DFT results

compound, symmetry, case, observed, method, V/N [A^3/atom]
L12 Ni3Fe, Pm-3m, -3% uniaxial strain along [110], unstrained Ni3Fe (Pm-3m): volume = 11.14 Å³/atom (diffraction), r2SCAN+rVV10, 10.6
chalcopyrite AlAgSe₂, -, +1% strain applied along the [100] axis, unstrained AlAgSe2 (I-42d): volume = 23.83 Å³/atom (diffraction), PET-OMAD-S (machine-learned potential), 24.1
zinc-blende ZnS, F-43m, +1% uniaxial strain along [001], unstrained ZnS (F-43m): volume = 19.09 Å³/atom (diffraction), r2SCAN+D4, 19.4
Ti₆O, P3̄1m, +1% strain applied along the [112̄0] axis, unstrained Ti6O (P-31m): volume = 15.43 Å³/atom (diffraction), GGA-PBEsol, 14.9
Ge₂Si₇C, R3m, -, -, GFN1-xTB (tight binding), 20.2
InAuSc₂, P4/mmm, at 1 GPa, -, SCAN, 20.4
zinc-blende SnGe, -, at 1 GPa, -, WC, 28.0
CdPt, P4/nmm, -, -, optB88-vdW, 17.9